DFT results

Calculations on Be₂Pd₂Sc (space group #139) with PBEsol yield a net magnetic moment μ of 0.00 μB/atom.
Calculations on Li₅AsO₅ (space group #12) with r²SCAN, averaged at 300 K yield an average hole effective mass of 2.99 mₑ.
With r2SCAN, we obtain for Na2TaN2 (space group P-3m1) a net magnetic moment μ of 0.00 μB/atom.
Calculations on AlAg₂BS₄ (space group #7) with r2SCAN yield a heat of formation of -0.61 eV/atom.
Measurements on Ti4AlN3 (P63/mmc) find a volume of 11.33 Å³/atom (diffraction). With PBEsol, we obtain for 413 MAX phase Ti₄AlN₃ an average volume per atom of 11.1 Å3/atom.
With DD-r²SCANH with spin-orbit coupling, we obtain for Sr3O(O2)2 (space group I4/mmm) an energy by which the lowest direct gap exceeds the band gap with the DD-r2SCANH functional of 0.00 eV.
With PBEsol, harmonic, we obtain for CoRbCsH₅ (space group #11) a lowest Γ-point optical phonon frequency (PBEsol, negative if imaginary) of 38 cm-1, an ω_max(Γ) (PBEsol, no NAC) of 1853 cm-1, a lowest phonon frequency at cell-doubling q-points (PBEsol, negative if imaginary) of 21 cm-1, a largest imaginary phonon frequency from PBEsol (shown as negative, 0 if none) of 0 cm-1, a PBEsol highest phonon frequency ω_max of 1867 cm-1 and a PBEsol mean phonon frequency ⟨ω⟩ of 669 cm-1.
Calculations on Nb₄K₅SbO₁₅ (space group #8) with r2SCAN yield a theoretical density of 4.83 g/cm3, an E_compound − E_competing phases of 7 meV/atom and a cohesive energy (E_coh) of 5.58 eV/atom.